Simulation summary

In the lab, Mg2SiO4 (Pnma) shows a = 10.208, b = 5.985, c = 4.753 Å (295 K, diffraction, on the paper's own axes). In the lab, unstrained Mg2SiO4 (forsterite (olivine type), Pnma) shows a density of 3.2136 g/cm³ (298 K, X-ray density, X-ray diffraction). α-Mg2SiO4 (-1.6% [100] uniaxial strain) was studied in r2SCAN, where its unit cell dimension a equals 9.998 Å, its b lattice parameter equals 5.987 Å, its lattice parameter c equals 4.759 Å, its volumetric mass density equals 3.280 g/cc, its average distance from each atom to its closest neighbor equals 1.751 Å and its minimum first-shell coordination distance d_min of Si equals 1.617 Å.
Experiment gives Sc2O3 (Ia-3) a volume of 11.80 Å³/atom (diffraction). trigonal Sc2O3 (space group P-3m1) was studied in PBEsol, where its atomic volume equals 10.9 Å^3/atom.
spinel WNa2O4 (+2.4% biaxial strain parallel to (001), zero out-of-plane strain) was studied in HSE06@PBE, where its calculated direct band gap equals 6.292 eV.
BeMg3O4 (space group I-42m) was studied in WC, where its atomic volume equals 10.7 Å^3/atom.
Within HSE06, a 2D sheet of InTe is found to have a calculated bandgap energy of 2.41 eV.
B20 RuGe (space group P2_13) (ε_biax = -0.75% in the (001) plane) was studied in MACE-MPA-0+D3(BJ) (machine-learned potential), where its lowest Γ-point phonon frequency excluding acoustic modes (imaginary reported as negative) equals 122.0 cm-1.
Within r²SCAN+D3(BJ), anti-CdCl2-type Cs2O (space group R-3m) (ε_biax = +1.2% in the (0001) plane) is found to have a static dielectric constant κ of 11.1.
monoclinic BiSbSeTe2 (space group Cm) was studied in r²SCAN0 (remark: doubtful: it includes the strain energy of another functional's geometry), where its energy difference ΔE with respect to the P21/m ordered configuration equals -1.235 meV atom⁻¹.
Experimentally, Ni (Fm-3m) has an ordered moment of 0.6 μB (for Ni, reduced to saturation at 0 K). bcc Ni was studied in PBE, where its density of states within about 0.2 eV of the Fermi energy equals 1.661 states/eV per atom, its Fermi-surface average of vF equals 2.731 10⁵ m/s, its electron spin polarization in an energy window around EF equals -54.27 % and its maximum atom-resolved spin moment equals 0.527 μ_B.
trigonal Ga3SbAs2 (space group P3m1) was studied in r²SCAN+D3(BJ) (remark: doubtful: so small a gap may close between the k-points), where its calculated bandgap energy equals 0.08 eV.
trigonal PtZrS4 (space group P3m1) was studied in GLLB-SC, where its electron effective mass m* equals 0.64 m₀.
When NbN (phase not stated) is measured, the band gap is 0 eV (a metal, no gap). NbN (space group P63mc) was studied in HSE06+SOC, where its calculated bandgap energy equals 0.00 eV.
monoclinic CdBe5O6 (space group Cm) was studied in HSEsol, where its calculated direct band gap equals 4.185 eV.
Within SCAN, Mg3In (space group Pm-3m) (on the lattice of Ag3In) is found to have a density of states within about 0.2 eV of the Fermi energy of 0.330 states/eV per atom and a Fermi-surface average of vF of 10.17 10⁵ m/s.
Within PBE, B2 MnRh is found to have a net spin moment of 2.02 Bohr magnetons per atom.
Measurements on TiCaO3 (orthorhombic perovskite, Pnma) find a smallest direct gap of 3.5 eV (Gamma-Gamma, approximate). Within GW (G0W0 from PBE), cubic TiCaO3 is found to have a calculated direct band gap of 3.845 eV.